DFT results

We ran DFT-HSE06 on YCoSi2 [No. 63] (using the LaCoSi2 cell parameters) and found that its net magnetic moment is 0.3 μB/atom. As measured, unstrained FePd3 (Cu3Au type (L1_2), Pm-3m) has a saturation moment per atom of 0.975 μB. We ran DFT-HSE06 on L12 FePd3 [No. 221] (+3% (110) biaxial strain) and found that its net magnetic moment is 1.1 μB/atom. We ran HISS on SrGdZn2Ga2 [P-3m1] and found that its net magnetic moment is 1.2 μB/atom. When CrFe4Pd [F-43m] is calculated with HSEsol, the net magnetic moment is 2.7 μB/atom. We ran DFT-HSE06 on NiAlF6 [No. 12] (using the PtAlF6 cell parameters) and found that its net magnetic moment is 0.1 μB/atom. When NbCo5 [No. 65] (using the NbIr5 cell parameters) is calculated with DFT-r2SCAN, the net magnetic moment is 1.4 μB/atom. When VMnRu2 [No. 123] is calculated with optB86b-vdW, the net magnetic moment is 0.9 μB/atom. We ran HISS on LiLu2RuO6 [No. 14] (uniaxially strained by -2.4% along [010]) and found that its net magnetic moment is 0.3 μB/atom. We ran DFT-HSE06 on Fe5Al4Si [No. 123] (+1.5% (110) biaxial strain) (remark: doubtful: the cell isn't fully relaxed) and found that its net magnetic moment is 0.8 μB/atom. We ran LDA+SOC on SrIrF6 [No. 148] and found that its net magnetic moment is 0.0 μB/atom. We ran rVV10 on VMoO5 [No. 85] and found that its net magnetic moment is 0.1 μB/atom. We ran DFT-HSE06 on Mn3GaN [No. 115] (using the Mn3AgN cell parameters) and found that its net magnetic moment is 0.0 μB/atom. We ran DFT-PBEsol on Ni3As2O8 [No. 2] and found that its net magnetic moment is 0.3 μB/atom. When Nb2FeMn [No. 225] is calculated with SCAN, the net magnetic moment is 0.3 μB/atom. In the lab, Co2MnGa (Fm-3m) shows a saturation moment per atom of 1.012 μB (L21 full Heusler (Cu2MnAl type), magnetometry). When Heusler Co2MnGa is calculated with DFT-r2SCAN, the net magnetic moment is 1.1 μB/atom. When ilmenite-type MnGeO3 is calculated with BLYP, the net magnetic moment is 0.0 μB/atom.